{"formula": "tetragonal platinum(II) sulfide", "xc": "TPSS", "theoretical lowest direct bandgap [eV]": 0.681, "expt.": "optical gap 1.4 eV (at an unstated temperature, by diffuse reflectance)"}
{"formula": "GeSi2", "sg": "I4_1/amd, No. 141", "xc": "DFT-PBEsol", "lowest zone-centre optic mode frequency (negative when imaginary) [cm⁻¹]": 96.14, "isotropic average of the lattice thermal conductivity tensor at room temperature [W/(m·K)]": 56.44, "in-plane (⊥ c) lattice thermal conductivity at room temperature [W/(m·K)]": 63.85}
{"formula": "Zn2CdAl2", "sg": "I4/mmm, No. 139", "xc": "PET-MAD-S 1.6 (machine-learned potential)", "elastic constant C44 [GPa]": 10.88, "ν (Hill average)": 0.412}
{"formula": "LiO", "sg": "P42/mmc", "xc": "SCAN+rVV10", "atomic volume [Å3/atom]": 10, "expt.": "LiO (P63/mmc): volume 8.37 Å³/atom (diffraction)"}
{"formula": "TiPt2Se4Te2", "sg": "P-3m1", "xc": "rVV10", "atomic volume [Å3/atom]": 24}
{"formula": "Cs2LaAgI6", "sg": "P-3m1, No. 164", "xc": "vdW-DF3-opt1", "formation energy from the elements [eV atom⁻¹]": -1.6}
{"formula": "Mg2Bi2S4IBr", "sg": "Cm, No. 8", "xc": "DFT-PBEsol", "bulk modulus [GPa]": 43}
{"formula": "Zr4AlGa", "sg": "I422, No. 97", "xc": "DFT-r2SCAN", "atomic volume [Å3/atom]": 21}
{"formula": "PdNiO2", "sg": "R-3m", "case": "-1% biaxial strain in the (0001) plane", "xc": "DFT-r2SCAN", "average DOS within approximately ±0.2 eV of the Fermi level [states/eV per atom]": 0.568, "avg. Fermi velocity vF [10⁵ m/s]": 3.148, "strain energy [meV/atom]": 2.252, "average in-plane stress (σxx + σyy)/2 (tensile > 0) [GPa]": -3.527}
{"formula": "Ga4PAs2Sb", "sg": "P-4m2", "xc": "DFT-HSE06", "theoretical lowest direct bandgap [eV]": 1.177}
{"formula": "KAg2SbSe4", "sg": "I-42m, No. 121", "case": "ε_biax = -0.5% in the (100) plane", "xc": "HISS", "theoretical band-gap energy [eV]": 1.5}
{"formula": "CaSrSeTe", "sg": "R3m, No. 160", "xc": "PBEsol+D3", "atomic volume [Å3/atom]": 30}
{"formula": "GaAlP2", "sg": "C2/m, No. 12", "xc": "PET-OMat-S+D3(BJ) (machine-learned potential)", "formation energy from the elements [eV atom⁻¹]": -0.3}
{"formula": "Mg3ZrAg4", "sg": "P4/mmm, No. 123", "xc": "WC", "average DOS within approximately ±0.2 eV of the Fermi level [states/eV per atom]": 0.548}
{"formula": "Si3N", "sg": "P6_322, No. 182", "xc": "DFT-HSE06", "theoretical band-gap energy [eV]": 0.0}
{"formula": "Rh2PtCu3", "sg": "Amm2, No. 38", "case": "[100]–[010] shear strain: +4.5%", "xc": "PET-MAD-S 1.6 (machine-learned potential)", "strain energy [meV/atom]": 8.991, "σ_shear [GPa]": 4.960}
{"formula": "LuSi", "sg": "Cmcm", "case": "on the lattice of ScSi", "xc": "DFT-r2SCAN", "average DOS within approximately ±0.2 eV of the Fermi level [states/eV per atom]": 0.404, "avg. Fermi velocity vF [10⁵ m/s]": 5.472, "direction-averaged Drude plasma frequency [eV]": 4.432, "ρ × λ (directional average) [10⁻¹⁶ Ω m²]": 15.03}
{"formula": "sulfur dioxide (SO2)", "sg": "Aea2, No. 41", "case": "under an applied pressure of 3 GPa", "xc": "BEEF-vdW", "remark": "without LO-TO splitting", "highest phonon wavenumber at q = 0 (without LO–TO splitting) [cm⁻¹]": 1243, "expt.": "SO2 (Aea2) at ambient pressure: highest zone-centre phonon 1322 cm⁻¹ (infrared absorption)"}
{"formula": "CsLiSeO4", "sg": "F-43m, No. 216", "xc": "DFT-HSE06", "theoretical band-gap energy [eV]": 6.1}
{"formula": "Bi2Se2IBr", "sg": "Pm, No. 6", "case": "+2.4% [001] uniaxial strain, lateral dimensions fixed", "xc": "HSE06+D3", "theoretical band-gap energy [eV]": 1.9}
{"formula": "Al6MoWCo4", "sg": "I4/mmm, No. 139", "xc": "PET-OMat-S (machine-learned potential)", "remark": "without LO-TO splitting", "highest phonon wavenumber at q = 0 (without LO–TO splitting) [cm⁻¹]": 404}
{"formula": "LiYRhP", "sg": "F-43m, No. 216", "xc": "DFT-PBEsol", "remark": "doubtful", "total (electronic + ionic) dielectric constant": 29}
{"formula": "LaNiSb2", "sg": "P4/nmm, No. 129", "case": "ε_biax = -0.5% in the (110) plane", "xc": "DFT-r2SCAN", "atomic volume [Å3/atom]": 25}
{"formula": "HfW2NbSi4", "sg": "Pm", "xc": "DFT-HSE06", "average DOS within approximately ±0.2 eV of the Fermi level [states/eV per atom]": 0.331}